First-principles data

MACE-MPA-0 (machine-learned potential) predicts that Zn4S2SeTe (space group P3m1) has a mean atomic volume of 23.3 A^3/atom.
r2SCAN meta-GGA predicts that B2 VFe (-1.5% biaxial strain in the (001) plane) (remark: doubtful) has a mean atomic volume of 12.4 A^3/atom. When unstrained VFe (Pm-3m) is measured, the volume is 12.32 Å³/atom (diffraction).
DFT (PBEsol) predicts that KLaZr2O6 (space group P4/mmm) has a mean atomic volume of 13.9 A^3/atom.
DFT (PBEsol) gives Ca2TiSnO6 (space group P4/mmm) (at 9 GPa) a mean atomic volume of 11.6 A^3/atom.
PBE+D3(BJ) predicts that GeS2 (space group P3221) has a mean atomic volume of 22.5 A^3/atom. In experiments on GeS2 (I-42d), the volume is 22.88 Å³/atom (diffraction).
DFT-LDA predicts that ordered AlP0.5As0.5 (space group P3m1) has a mean atomic volume of 21.1 A^3/atom.
MACE-MPA-0 (machine-learned potential) predicts that RuCoNi2Ge4 (space group Pm) (+1.5% biaxial strain in the (001) plane) has a mean atomic volume of 14.3 A^3/atom.
PBE+rVV10L gives hafnium ditelluride (HfTe2) (space group P-3m1) (+1% biaxial strain in the (0001) plane) a mean atomic volume of 30.4 A^3/atom.
DFT (PBEsol) predicts that CsCl-type MnPd (+1% biaxial strain in the (001) plane) has a mean atomic volume of 14.0 A^3/atom. Experimentally, unstrained MnPd (Pm-3m) has a volume of 15.63 Å³/atom (diffraction).
MACE-MPA-0 (machine-learned potential) predicts that In2GaAlO6 (space group Cm) has a mean atomic volume of 11.6 A^3/atom.
r2SCAN meta-GGA gives Li2AuGa (space group F-43m) (at 5 GPa) a mean atomic volume of 13.8 A^3/atom. Experimentally, Li2AuGa (F-43m) at ambient pressure has a volume of 14.81 Å³/atom (diffraction).
DFT (PBEsol) predicts that ordered HgS0.625Se0.375 (space group P3m1) (+0.8% uniaxial strain along [0001]) has a mean atomic volume of 26.9 A^3/atom.
DFT (PBE) predicts that wurtzite Si0.5Ge0.5 (space group P63mc) has a mean atomic volume of 22.0 A^3/atom.
SevenNet-l3i5 (machine-learned potential) gives PbGeHf2O6 (space group P4/mmm) a mean atomic volume of 14.0 A^3/atom.
DFT (PBE) gives M-type lutetium tantalate (-1.5% biaxial strain in the (010) plane) a mean atomic volume of 11.8 A^3/atom. Measurements on unstrained LuTaO4 (P2/c) find a volume of 11.92 Å³/atom (diffraction).
PET-OMAD-S (machine-learned potential) gives In2HfZrSi2 (space group P-3m1) (at 2 GPa) a mean atomic volume of 18.5 A^3/atom.
DFT (PBE) gives Pb2HgS2Te (space group I4mm) a mean atomic volume of 29.8 A^3/atom.
vdW-DF-cx gives FeSi-type cobalt monosilicide a mean atomic volume of 10.8 A^3/atom.
DFT (PBEsol) predicts that Ba2CdTeS6 (space group I4/m) (at 1.5 GPa) has a mean atomic volume of 24.9 A^3/atom.
DFT (PBEsol) gives KLaHfTiO6 (space group F-43m) (at 3 GPa) a mean atomic volume of 12.4 A^3/atom.
PET-MAD-S 1.6 (machine-learned potential) predicts that rocksalt lead selenide (space group Fm-3m) has a mean atomic volume of 29.6 A^3/atom. Measurements on it find a volume of 28.45 Å³/atom (120 K, diffraction).
PBE+D3(BJ) predicts that MoVS2Se2 (space group P3m1) (-1.2% biaxial strain in the (0001) plane) has a mean atomic volume of 17.8 A^3/atom.
PET-OMAD-S (machine-learned potential) predicts that Hf2Zr2CN3 (space group Imm2) (-2% biaxial strain in the (010) plane) has a mean atomic volume of 11.4 A^3/atom.
DFT (PBEsol) predicts that Ni3Si (space group Pm-3m) (+2.4% biaxial strain in the (111) plane) has a mean atomic volume of 10.7 A^3/atom.